zinc blende BeS (F-43m), +1.5% biaxial strain in the (110) plane / PBEsol on HSE06 bands with spin–orbit coupling / mean mobility of electrons over crystal directions at 300 K: 439.3 cm²/Vs / electron mobility (strain-plane average, 300 K): 459.1 cm²/Vs / μ_e at 300 K (⊥ strained plane): 399.5 cm²/Vs / hole mobility μ_h at 300 K (averaged over directions): 191.3 cm²/Vs / mean in-plane hole mobility at 300 K (plane of strain): 104.7 cm²/Vs / hole mobility perpendicular to the strained plane at 300 K: 364.6 cm²/Vs
PbZnSeTe (P3m1) / GGA-PBEsol / atomic volume: 32 A^3/atom
Ca2Mg3Au (R-3m) / r²SCAN / atomic volume: 25 A^3/atom
Ra₂LaBiO₆ (C2/m) / r²SCAN / formation energy per atom: -2.6 eV/atom
PbSe2 (Pnnm) / r²SCAN / formation energy per atom: -0.4 eV/atom
beta-Sn (I41/amd), +0.5% uniaxial strain along [100] / SevenNet-l3i5 (machine-learned potential) / atomic volume: 28 A^3/atom [measured: unstrained Sn (I41/amd): volume = 27.05 Å³/atom (diffraction)]
Hf₂TaSe₃Te₃ (P3m1), -1.5% biaxial strain in the (0001) plane / HSE06+D3(BJ) / computed bandgap energy: 0.0 eV
HfZrMoTe₆ (P3m1) / LDA / atomic volume: 26 A^3/atom